Calculated properties

With HSEsol, we obtain for wurtzite-stannite copper zinc germanium sulfide (Pmn2₁) (-0.8% uniaxial strain along [010]) a calculated lowest direct bandgap of 1.749 eV. In experiments on unstrained Cu2ZnGeS4 (Pmn21), the smallest direct gap is 2.38 eV (300 K, electrolyte electroreflectance). With N12-SX, we obtain for triclinic C₂₈H₁₈P₆ (P-1) a calculated lowest direct bandgap of 1.916 eV. With HSE06, we obtain for Sc3Ga3WO12 (R3) a calculated lowest direct bandgap of 4.975 eV. With vdW-DF3-opt2, we obtain for orthorhombic AuIF₆ (Immm) a calculated lowest direct bandgap of 1.552 eV.